At the HSE06 level, Ni2Cu2In5Bi in P3m1, #156 (at the lattice parameters of Ni2Ag2In5Bi) shows a computed bandgap energy of 0.0 eV.
According to revTPSS, LaCuO3 in R-3c has a computed bandgap energy of 0.0 eV.
According to TM, ordered YIn0.5Ga0.5 in P4/mmm, #123 has a computed bandgap energy of 0.0 eV.
At the vdW-DF-cx level, CoNiAl2 in Pmma, #51 (under biaxial strain of -1% in the (010) plane) shows a computed bandgap energy of 0.0 eV.
According to v2-sregTM, WNb3S7Te in Pm (-2.4% biaxial strain in the (001) plane) has a computed bandgap energy of 0.0 eV.
According to WC, Li2CoCrO4 in C2/m, #12 has a computed bandgap energy of 0.7 eV.
According to HSE06, FeCo4Cu8 in C2/m (at 8 GPa) has a computed bandgap energy of 0.0 eV.
According to DD-RSH-CAM, C5H5Cl3Ti in P21/m, #11 has a computed bandgap energy of 5.7 eV.
According to TM, Ag3BiSe4 in Fmm2, #42 has a computed bandgap energy of 0.0 eV.
At the HSE06 level, SrTiV2O8 in P-3m1, #164 shows a computed bandgap energy of 3.8 eV.
According to HSE06, Hf4MnCu in P4/mmm, #123 has a computed bandgap energy of 0.0 eV.
According to HSE06, Ga4NP2Sb in Pmm2, #25 has a computed bandgap energy of 0.0 eV.
At the HSE06+D3(BJ) level, C8H14O4 in P1, #1 (under biaxial strain of +1% in the (010) plane) shows a computed bandgap energy of 6.8 eV.
At the vdW-DF3-opt1 level, ScPt2Ga7 in I4/mmm shows a computed bandgap energy of 0.0 eV.
According to HSE06, LiSr2AgP2 in P-6m2, #187 (at the lattice parameters of LiBa2AgP2) has a computed bandgap energy of 0.9 eV.
At the HSE06 level, UMn2Ge2 in I4/mmm (+1.2% biaxial strain in the (001) plane) shows a computed bandgap energy of 0.0 eV. Experimentally, unstrained UMn2Ge2 (I4/mmm) has a band gap of 0 eV (a metal, no gap).
According to PBEsol, Sc2Al3SiGe in P-1, #2 (under biaxial strain of +4.5% in the (001) plane) has a computed bandgap energy of 0.0 eV.
At the PBEsol level, Ga2B2P3Sb in R3m (on the lattice of Al2B2P3Sb) shows a computed bandgap energy of 0.5 eV.
At the TASK level, CsCl-type RhAl (under biaxial strain of +1% in the (110) plane) shows a computed bandgap energy of 0.0 eV.
At the HSE06 level, Mg3WN4 in C2/m, #12 (under biaxial strain of +1% in the (001) plane) shows a computed bandgap energy of 3.1 eV.
According to HSE06+D3(BJ), C31H19N3 in Cc, #9 (at a pressure of 4.5 GPa) has a computed bandgap energy of 2.8 eV.
According to HSE06, In2Ti2O7 in C2/m, #12 has a computed bandgap energy of 4.9 eV.
According to LDA, Co2NiGa in P4/mmm, #123 (uudd state) has a computed bandgap energy of 0.0 eV.
According to HSE06+D3(BJ), LiCoCl3 in Cmc21, #36 (moments aligned ferromagnetically) has a computed bandgap energy of 4.1 eV.